1. antimony selenoiodide (Pnma), +1% axial strain in the [100] direction: r²SCAN+D3(BJ) (remark: doubtful: it includes the strain energy of another functional's geometry) energy relative to the unstrained cell -1.072 meV/atom
2. ScGeSbSe4 (Cmme): HSE06 calculated smallest direct gap 0.171 eV
3. bismuth-V: r²SCAN bulk modulus 57 GPa [observed: Bi (R-3m): bulk modulus = 30 GPa]
4. PdCo (P-3m1), -3% equibiaxial strain in (0001): PBE (remark: not the ground state) strain normal to the (0001) plane 2.394 %
5. PbBi2TiO6 (R32), at 6 GPa: PBE calculated smallest direct gap 0.897 eV
6. WMoS2Se2 (P3m1), +2.4% shear strain between [11-20] and [0001]: PBE calculated smallest direct gap 0.970 eV [observed: WMoS2Se2 (alloy, P63/mmc): optical gap = 1.74 eV (nanostructure, UV-Vis absorbance)]
7. ZrNF (F-43m), +0.5% uniaxial strain along [001]: HSE06@PBE calculated smallest direct gap 5.450 eV
8. cobalt disilicide (P-3m1), external pressure of 4 GPa: PBE density of states within about 0.2 eV of the Fermi level 0.577 states/eV per atom, mean Fermi velocity 4.205 10⁵ m/s
9. cadmium metastannate (C2/m): PBE volume 14.1 Å³ per atom
10. δ-AuSn (P63/mmc): PBE lattice constant a 4.413 Å, lattice constant c 5.657 Å, density 10.99 g/cm³, mean distance to the nearest neighbour 2.871 Å [observed: a = 4.322, c = 5.523 Å (NiAs type, 298 K), density = 11.74 g/cm³ (δ, NiAs type)]
11. ordered MoSe0.25Te1.75 (P3m1), +1% axial strain in the [1-100] direction: rev-vdW-DF2 mean transverse strain -0.264 %
12. ordered GaTe0.5Se0.5 (P3m1), -0.8% equibiaxial strain in (0001): r²SCAN+D3(BJ) lattice constant a 3.889 Å, lattice constant c 33.07 Å, density 5.308 g/cm³, mean distance to the nearest neighbour 2.490 Å, shortest distance from Ga to its first shell of neighbours 2.414 Å, longest distance from Ga to its first shell of neighbours 2.615 Å